2H-TaSe2 (P63/mmc) | rVV10 | a 3.496 Å | lattice constant c 13.07 Å; vs experiment: a = 3.437, c = 12.8 Å (powder XRD)
Ag2CdSnSe4 (I-42m) | DFT-HSE06 | a 6.019 Å | lattice constant c 12.49 Å
tetragonal ordered Zr$_2$Ga$_{0.5}$Al$_{0.5}$ (P4/mcc, No. 124), Zn-for-Ga substitution, 1 in 4 | DFT-r2SCAN | a 6.768 Å | lattice constant c 5.414 Å | average distance from the dopant site to its 10 nearest neighbors 2.853 Å | volume change per atom -0.093 %
tetragonal Nb-Rh compound NbRh (P4/mmm, No. 123), Na-for-Nb substitution, 1 in 16 | DFT-r2SCAN | a 2.867 Å | lattice constant c 3.807 Å | average distance from the dopant site to its 12 nearest neighbors 2.839 Å | volume change per atom 0.091 %
orthorhombic ordered ZnS$_{0.25}$Te$_{0.75}$ (Amm2, No. 38) | DFT-r2SCAN | a 4.205 Å | cell parameter along the b axis 8.407 Å | lattice constant c 11.86 Å
CaLaAsSe (R3m) | DFT-HSE06 | a 4.329 Å | lattice constant c 20.94 Å | calculated density 4.880 g/cc | average nearest-neighbor distance 3.013 Å | minimum distance between any two atoms 2.982 Å
cubic francium rubidium lutetium fluoride Fr$_2$RbLuF$_6$ (Fm$\bar{3}$m, No. 225), O-for-F substitution, 1 in 18 | DFT-HSE06 | a 9.750 Å | average nearest-neighbor distance at the doped site 2.223 Å | volume change per atom 0.651 %
Tl2VF6 (Fm-3m) | DFT-r2SCAN | a 8.485 Å | calculated density 6.237 g/cc | average nearest-neighbor distance 2.111 Å | mean F NN distance 1.853 Å
rhombohedral hafnium carbide Hf$_7$C$_3$ (R$\bar{3}$m, No. 166), Y-for-Hf substitution (site 4 of 4), 1 in 28 | DFT-r2SCAN | a 3.263 Å | lattice constant c 55.27 Å | average distance from the dopant site to its 3 nearest neighbors 2.434 Å | volume change per atom 1.069 %
rhombohedral rubidium thallium iodide RbTlI$_2$ (R$\bar{3}$m, No. 166), Pb-for-Tl substitution, 1 in 7 | DFT-HSE06 | a 5.230 Å | lattice constant c 24.34 Å | average distance from the dopant site to its 6 nearest neighbors 3.547 Å | volume change per atom -0.463 %
trigonal ScRbS$_2$O$_8$ (P$\bar{3}$, No. 147) | DFT-HSE06 | a 5.255 Å | lattice constant c 8.254 Å
hexagonal zirconium iron germanide ZrFe$_3$Ge$_2$ (P6$_3$/mmc, No. 194), Ru-for-Fe substitution (14-fold site), 1 in 18 | DFT-r2SCAN | a 4.018 Å | lattice constant c 12.61 Å | average distance from the dopant site to its 14 nearest neighbors 2.728 Å | volume change per atom 0.775 %